DFT-r2SCAN predicts that Sr4V2O4(Se2O5)(SeO3)4 [#43] has a V/N of 15.0 A^3/atom. Measurements on it find a volume of 14.90 Å³/atom (296 K, diffraction).

DFT-r2SCAN predicts that Nb12Pd3In [#47] has a V/N of 17.6 A^3/atom.

DFT-r2SCAN gives CaSn [#63] a V/N of 30.3 A^3/atom.

DFT-r2SCAN gives MoNiSi [#62] a V/N of 12.6 A^3/atom.

DFT-r2SCAN gives CuAl [#51] a V/N of 13.0 A^3/atom. When CuAl (C2/m) is measured, the volume is 14.03 Å³/atom (diffraction).

DFT-r2SCAN gives La2Ni4Sb3P [#115] a V/N of 19.1 A^3/atom.

DFT-r2SCAN predicts that LaSc5In3 [#189] has a V/N of 24.5 A^3/atom.

r²SCAN+rVV10 gives C3H12N12O3 [#2] a V/N of 8.5 A^3/atom. Experiment gives it a volume of 8.93 Å³/atom (100 K, diffraction).

DFT-r2SCAN gives NaY2Se3 [Immm] a V/N of 24.4 A^3/atom.

r²SCAN+U+rVV10 gives NaTlV2Cl8 [#148] a V/N of 26.6 A^3/atom.

r²SCAN+rVV10 predicts that ZnInAlTe2Se2 [#1] has a V/N of 28.5 A^3/atom.